Calculated properties

When unstrained ZnSe0.5Te0.5 (alloy, F-43m) is measured, the band gap is 2.3 eV.
Q: What does r2SCAN+rVV10 give for monoclinic Zn2SeTe in Cm (at a (11-20) biaxial strain of -1.5%)?
A: The theoretical width of the largest electronic gap close to EF is 0.961 eV and the theoretical energy gap between occupied and unoccupied states is 0.961 eV.

In experiments on undoped CuGaO2 (phase not stated), the optical gap is 3.6 eV (direct absorption edge, at F and L points).
Task: estimate the PBEsol result for neutral V_Cu in 2H delafossite copper gallium oxide (periodic cell with 32 atoms).
Answer: theoretical width of the largest electronic gap close to EF 1.338 eV and theoretical energy gap between occupied and unoccupied states 0.000 eV

Task: estimate the HSE06 result for orthorhombic GeSiO4 in C222_1.
Answer: theoretical width of the largest electronic gap close to EF 6.115 eV and theoretical energy gap between occupied and unoccupied states 6.115 eV

Task: estimate the PBEsol result for neutral V_Se in a sheet of SnSSe (periodic cell with 36 atoms).
Answer: theoretical width of the largest electronic gap close to EF 0.912 eV and theoretical energy gap between occupied and unoccupied states 0.000 eV

Task: estimate the HSE06 result for a neutral O vacancy (site 1 of 2) in Lu3GaO6 in R-3 (40-atom cell).
Answer: theoretical width of the largest electronic gap close to EF 3.882 eV and theoretical energy gap between occupied and unoccupied states 3.882 eV

Q: What does PBE0@PBE give for S_Te (site 2 of 6) in triclinic CdZn5Te6 in P1 (1-in-12 replacement)?
A: The theoretical width of the largest electronic gap close to EF is 2.338 eV and the theoretical energy gap between occupied and unoccupied states is 2.338 eV.

Q: What does PBEsol+D3 give for tetragonal SrCa2F6 in I4/mmm?
A: The theoretical width of the largest electronic gap close to EF is 6.906 eV and the theoretical energy gap between occupied and unoccupied states is 6.906 eV.

Measurements on undoped ZnIn2Se4 (I-4) find a band gap of 1.82 eV.
Task: estimate the r²SCAN result for Sn_In (site 2 of 2) in defect chalcopyrite zinc indium selenide (doped at 1 in 10, biaxially strained by -1% in the (001) plane) (remark: doubtful: the moment doesn't fit the electron count, so bands are partly filled on this k-mesh).
Answer: theoretical width of the largest electronic gap close to EF 1.003 eV and theoretical energy gap between occupied and unoccupied states 0.000 eV

Task: estimate the HSE06 result for trigonal WSTe in P-3m1 (biaxially strained by -2.25% in the ordered crystal's own (0001) plane).
Answer: theoretical width of the largest electronic gap close to EF 0.750 eV and theoretical energy gap between occupied and unoccupied states 0.750 eV

Experimentally, GeO2 (P42/mnm) has a band gap of 4.68 eV (rutile, 10 K, optical absorption).
Q: What does PBE give for rutile GeO2 in P42/mnm?
A: The theoretical width of the largest electronic gap close to EF is 1.603 eV and the theoretical energy gap between occupied and unoccupied states is 1.603 eV.

In experiments on undoped SrTiO3 (cubic perovskite, Pm-3m), the band gap is 3.2 eV.
Q: What does PBE give for V substituting for Ti in cubic SrTiO3 in Pm-3m (12.5% V)?
A: The theoretical width of the largest electronic gap close to EF is 1.264 eV and the theoretical energy gap between occupied and unoccupied states is 0.000 eV.

Task: estimate the LDA result for Zn_Al in tetragonal Al2PSb in P-4m2 (1-in-16 replacement).
Answer: theoretical width of the largest electronic gap close to EF 0.270 eV and theoretical energy gap between occupied and unoccupied states 0.000 eV